When trigonal PdIr₂Si₂ in P3̄m1 is calculated with HSE06, the average volume per atom is 14 Å³ per atom. We ran PBEsol on orthorhombic Ca₂V₂S₃O₃ in Fmm2 (remark: not the ground state) and found that its density of states within about 0.2 eV of the Fermi energy is 0.395 states/eV per atom and its spin polarization P close to the Fermi level is 72.32 %. We ran PBEsol on triclinic Co₈P₈Te₅Se₃ in P1 (biaxial ε∥ = -1%, (001) plane) and found that its hole effective mass (harmonic mean over directions) is 0.460 mₑ, its strain energy is 3.592 meV per atom and its mean biaxial stress (tension positive) is -3.786 GPa. When Mg2Hf2Mn in I4/mmm is calculated with PET-OMat-S (machine-learned potential), the average volume per atom is 20 Å³ per atom. We ran PBEsol on T-YNbO₄ (biaxial ε∥ = -1%, (001) plane) and found that its average volume per atom is 12 Å³ per atom. Measurements on unstrained YNbO4 (C2/c) find a volume of 12.22 Å³/atom (diffraction). When tetragonal HfZr₂Pt₄As₄ in I4̄2m is calculated with PBEsol (remark: doubtful: the gap is so narrow that the bands may be inverted), the me* is 0.10 mₑ. We ran MGGAC on triclinic NaAgTa₂N₄ in P1 (at 8 GPa) and found that its calculated direct gap Eg,dir is 2.240 eV. We ran r2SCAN+D3(BJ) on monoclinic WSSe in Pm (uniaxial strain ∥ [001]: +2.25%) and found that its average volume per atom is 20 Å³ per atom. We ran r2SCAN+rVV10 on hexagonal HfSSe in P6₃mc (uniaxial strain ∥ [11̄00]: -0.75%) and found that its cell parameter along the c axis is 12.24 angstrom, its ρ is 6.714 g/cm^3, its mean distance to the closest neighbouring atom is 2.574 angstrom, its shortest Se nearest-neighbour distance is 2.659 angstrom, its longest center-to-vertex distance in the Se coordination polyhedron is 2.666 angstrom and its average Poisson strain is 0.148 %. When MgSnBi2 in P4/mmm is calculated with PBEsol, the average volume per atom is 27 Å³ per atom. When rhombohedral InBN₂ in R3m is calculated with r2SCAN, the me* is 0.19 mₑ. We ran PBEsol on cubic CaTiPb₂O₆ in F4̄3m and found that its absorption edge at α = 10 μm⁻¹ is 3.164 eV, its optical reflectivity at a wavelength of 589 nm is 23.20 %, its RI at 589 nm is 2.858, its k (589 nm) is 0.000, its RI at 193 nm is 2.010 and its k (193 nm) is 1.575. We ran PBEsol on InSc3O6 in Cm and found that its static dielectric constant κ is 19. When rhombohedral TaCu in R3̄m is calculated with ADP (force field) (remark: doubtful: it relaxed to a cell whose proportions differ from the given one's by over 8%), the shear modulus (VRH average) is 60.88 GPa, the Hill-averaged Young's modulus is 165.6 GPa, the ΔE relative to the CsCl-type structure is 147.4 meV per atom, the Poisson's ratio from the Hill-averaged bulk and shear moduli is 0.360, the vL (polycrystal) is 4.684 km/s and the polycrystalline transverse sound velocity is 2.193 km/s. When orthorhombic MnFeGe in Pmmn (at 2 GPa) is calculated with LDA, the density of states within about 0.2 eV of the Fermi energy is 0.696 states/eV per atom, the spin polarization P close to the Fermi level is -36.18 % and the largest single-site spin moment (m_max) is 2.665 μ_B. When trigonal CuNi₃Au₃In₃ in P3m1 is calculated with SevenNet-l3i5 (machine-learned potential), the K0 is 102 GPa.